DFT results

rhombohedral ScBi₃O₆ (R3̄, rhombohedral); r²SCAN; bulk modulus: 74 GPa
tetragonal GaZn₂AgSe₄ (I4̄2m, tetragonal); r²SCAN+rVV10; bulk modulus: 65 GPa
orthorhombic GeTe (germanium telluride) (Pnma, orthorhombic); r²SCAN+rVV10; bulk modulus: 25 GPa; vs lab value: GeTe (R3m): bulk modulus = 49.9 GPa
trigonal ordered CuIn₀.₅Ga₀.₅O₂ (P3̄m1, trigonal); r²SCAN; bulk modulus: 152 GPa
cubic ordered In₀.₂₅Al₀.₇₅As (P4̄3m, cubic); r²SCAN; bulk modulus: 71 GPa
tetragonal MnSn₂ (manganese distannide) (I4/mcm, tetragonal); r²SCAN; bulk modulus: 56 GPa
HfTe3 (P21/m); r²SCAN+rVV10; bulk modulus: 35 GPa; vs lab value: bulk modulus = 45.3 GPa (295 K, high-pressure synchrotron powder diffraction)
rhombohedral InSbTe₃ (R3m, rhombohedral); r²SCAN+rVV10; bulk modulus: 31 GPa
tetragonal CuYSb₂ (P4/nmm, tetragonal); GGA-PBEsol; bulk modulus: 80 GPa
tetragonal Bi₂La₂Ca (I4/mmm, tetragonal); r²SCAN; bulk modulus: 46 GPa
K2Sr2Si2O7 (P-31m); r²SCAN; bulk modulus: 91 GPa
ScTiSn (P4/nmm); r²SCAN+rVV10; bulk modulus: 90 GPa
cryptomelane Mn₆KO₁₂ (I4/m, tetragonal); r²SCAN; bulk modulus: 139 GPa
hexagonal Zn₄ErSr (P6/mmm, hexagonal); r²SCAN; bulk modulus: 54 GPa
anti-CdI2-type silver subfluoride; r²SCAN; bulk modulus: 96 GPa
olivine-type SnMg₂Se₄; r²SCAN+rVV10; bulk modulus: 48 GPa
orthorhombic Cu₃PdLa₂ (Imm2, orthorhombic); r²SCAN; bulk modulus: 77 GPa
Zr6ZnBi2 (P-62m); r²SCAN+rVV10; bulk modulus: 111 GPa
lukkulaisvaaraite (Pd₁₄Ag₂Te₉); r²SCAN; bulk modulus: 104 GPa
cubic Rb₂NiF₆ (rubidium hexafluoronickelate(IV)) (Fm3̄m, cubic); r²SCAN; bulk modulus: 22 GPa
zircon erbium orthovanadate; r²SCAN; bulk modulus: 150 GPa; vs lab value: bulk modulus = 134 GPa (single crystal, single-crystal XRD in helium)
orthorhombic AuSi (Cmcm, orthorhombic); r²SCAN; bulk modulus: 94 GPa
trigonal SnPt₃Tl₂S₆ (P3̄m1, trigonal); r²SCAN; bulk modulus: 36 GPa
YSc3S6 (P21/m); r²SCAN+rVV10; bulk modulus: 87 GPa
SrIn2O4 (Fd-3m); r²SCAN; bulk modulus: 129 GPa
TaNi4P2 (P42/mnm); r²SCAN+rVV10; bulk modulus: 243 GPa
tetragonal Au₆CaSi₂ (P4/mmm, tetragonal); r²SCAN; bulk modulus: 118 GPa
cubic PdAs₂ (palladium diarsenide) (Pa3̄, cubic); r²SCAN; bulk modulus: 122 GPa
monoclinic VNbO₄ (P2₁/c, monoclinic); r²SCAN+U; bulk modulus: 219 GPa
monoclinic BeBaSiO₄ (Cm, monoclinic); r²SCAN; bulk modulus: 96 GPa
tetragonal InCd₂LiTe₄ (I4̄2m, tetragonal); r²SCAN+rVV10; bulk modulus: 34 GPa
trigonal Ta₂Mn₄O₉ (P3̄c1, trigonal); r²SCAN; bulk modulus: 160 GPa; vs lab value: bulk modulus = 153.3 GPa (powder, high-pressure synchrotron XRD)